First-principles data

Q: What does r²SCAN give for In substituting for Zn (6-fold site) in TaZn2 (space group P63/mmc) (1 in 24)?
A: The lattice constant a is 5.025 Å, the lattice constant c is 8.097 Å, the mean distance from the doped site to its 6 nearest neighbours is 2.614 Å and the change in volume per atom is 1.444 %.

Task: estimate the r²SCAN result for As1 In2 P1 (space group P$\bar{6}$m2, #187).
Answer: lattice constant a 3.915 Å, lattice constant c 6.683 Å, density 6.280 g/cm³, mean distance to the nearest neighbour 2.795 Å and shortest distance between two atoms 2.779 Å

Task: estimate the vdW-DF2 result for a Hf$_{2}$TlC MAX phase(10$\bar{1}$0) slab (14.3 Å film).
Answer: work function 3.26 eV

Q: What does r²SCAN give for a La substitutional on Y (La$_{Y}$) in Al1 Cu1 Mg3 Y3 Zn1 (space group P$\bar{6}$, #174) (1 in 9)?
A: The density of states within about 0.4 eV of the Fermi level is 0.711 states/eV per atom.

Task: estimate the PBEsol result for a film with its surfaces parallel to the (100) planes of Ge1 Rh2 (about 11 Å thick, with Au for the outermost Rh).
Answer: density of states within about 0.2 eV of the Fermi level 0.732 states/eV per atom

Q: What does PET-OMat-S (machine-learned potential) give for a neutral As-on-In antisite defect (As$_{In}$) (site 1 of 3) in Al2 As7 In5 (space group I$\bar{4}$m2, #119) (28-atom cell, from the pure elements)?
A: The defect formation energy is 1.42 eV.

Task: estimate the r²SCAN+D3(BJ) result for a neutral vacant Se site (Va$_{Se}$) (site 4 of 8) in Hf2 Se8 Ti1 Zr1 (space group P3m1, #156) (36-atom cell, from the pure elements).
Answer: defect formation energy 4.05 eV

Q: What does PBEsol give for a B3 N1 Ti3(0 0 1) slab (space group Cmcm, #63) (6.0 Å film)?
A: The work function is 3.93 eV.

Task: estimate the r²SCAN result for a Pt1 Ti1(1 1 0) slab (space group P4/mmm, #123) (13.8 Å film).
Answer: surface energy 2.29 J/m²

Task: estimate the BEEF-vdW result for S4 Ti1 Zr1 (space group P2/m, #10) (remark: doubtful).
Answer: mean electron mass 0.68 electron masses

Q: What does EAM (force field) give for Ag6Al (space group I4/mmm)?
A: The bulk modulus is 100 GPa.

Task: estimate the MACE-MPA-0 (machine-learned potential) result for Cr4InAlC2 (space group P-6m2) (remark: without LO-TO splitting).
Answer: top optical phonon 495 cm⁻¹

Q: What does r²SCAN+rVV10 give for Pt substituting for Pd in MgPdNiO4 (space group Imma) (1 in 4)?
A: The substitution energy is -0.33 eV.

Q: What does HSE12 give for Si4C3Ge (space group Pmc21)?
A: The calculated band gap is 1.56 eV.

Task: estimate the rev-vdW-DF2 result for a Si substitutional on Ge (Si$_{Ge}$) (next to 5 Ge, 2 Mo and 3 W) in Ge10 Mo4 W1 (space group Fmmm, #69) (1 in 30) (remark: doubtful: it includes the strain energy of another functional's geometry).
Answer: substitution energy -0.46 eV

Task: estimate the optB88-vdW result for Mo1 Ni1 O4 (space group Cmcm, #63) (remark: doubtful: it includes the strain energy of another functional's geometry).
Answer: energy of formation -1.75 eV per atom
In the lab, Mo1 Ni1 O4 (C2/m) shows a formation enthalpy of -251.3 kcal/mol (298 K).

Task: estimate the PET-OMat-S (machine-learned potential) result for SnSiN2 (space group Ima2).
Answer: volume 13.0 Å³ per atom

Task: estimate the PBEsol+DMFT result for Mn1 P1 Rh1 (space group Pnma, #62).
Answer: largest lasting moment of a d shell in the paramagnet 3.000 μB and largest instantaneous moment of a d shell 3.286 μB

Task: estimate the r²SCAN result for Rh1 Ta5 (space group Cmmm, #65).
Answer: volume 17.2 Å³ per atom

Task: estimate the r²SCAN result for the (10-10) surface of Co5Pd (space group P-3m1) (4.4 Å film).
Answer: work function 4.61 eV

Task: estimate the PBEsol+U result for a neutral Ca-on-Pu antisite defect (Ca$_{Pu}$) in Ca1 O4 Pu1 (space group R$\bar{3}$m, #166) (24-atom cell).
Answer: net spin moment of the cell 3.006 μB and largest spin moment on one atom 1.379 μB

Task: estimate the HISS result for a Ge2 La3 Ni2(0 1 0) slab (space group Immm, #71) (8.6 Å film).
Answer: work function 2.66 eV

Q: What does HSE06 give for Cu substituting for Mn (site 3 of 3) in La2Mn3RhP4 (space group P-4m2) (1 in 9) (remark: doubtful: the cells may be in different spin or electronic states, so their differences needn't come from the stated change)?
A: The substitution energy is -13.34 eV.

Task: estimate the HSE06 result for a Co1 Cu5 Y6(0 0 1) slab (space group Immm, #71) (14.4 Å film).
Answer: calculated band gap 0.00 eV

Q: What does r²SCAN+D3(BJ)-ATM give for an Ag substitutional on Hg (Ag$_{Hg}$) in F6 Ge1 Hg1 (space group R$\bar{3}$, #148) (1 in 4)?
A: The substitution energy is 1.42 eV.

Q: What does HSE06 give for Hf3 Ir10 Ta3 (space group P2/m, #10) (remark: doubtful: it includes the strain energy of another functional's geometry)?
A: The energy of formation is -0.88 eV per atom.

Task: estimate the MACE-MPA-0 (machine-learned potential) result for a Ni5 Pt3(1 1 0) slab (space group P4/mmm, #123) (7.5 Å film).
Answer: surface energy 2.09 J/m²

Task: estimate the HSE12s result for an Au substitutional on Cu (Au$_{Cu}$) (next to 4 Cr and 8 Pt) in Cr1 Cu3 Pt4 (space group C2/m, #12) (1 in 12) (remark: doubtful: the average over energy may be far from the value at the Fermi level itself, and can even change the other way).
Answer: spin polarisation near the Fermi level 11.21 %

Task: estimate the HSE06+D3 result for AgC6F5 (space group Cmcm).
Answer: lattice constant b 11.36 Å and lattice constant c 5.668 Å
In experiments on it, a = 9.87, b = 11.4, c = 5.612 Å (173 K, diffraction, on the paper's own axes).

Task: estimate the PET-OMat-S (machine-learned potential) result for S4 Se3 Zn7 (space group R3m, #160).
Answer: energy of formation -0.76 eV per atom

Q: What does SevenNet-0 (machine-learned potential) give for Br6 Ca1 In1 Pb1 Tl1 (space group R3, #146)?
A: The shear modulus (Hill average) is 4.31 GPa, the Young's modulus (Hill average) is 12.05 GPa, the elastic constant C11 is 32.47 GPa, the elastic constant C12 is 23.24 GPa, the elastic constant C13 is 17.14 GPa and the elastic constant C33 is 16.92 GPa.

Q: What does r²SCAN+SOC give for Ag1 Au1 Zr2 (space group P4mm, #99)?
A: The energy of formation is -0.39 eV per atom.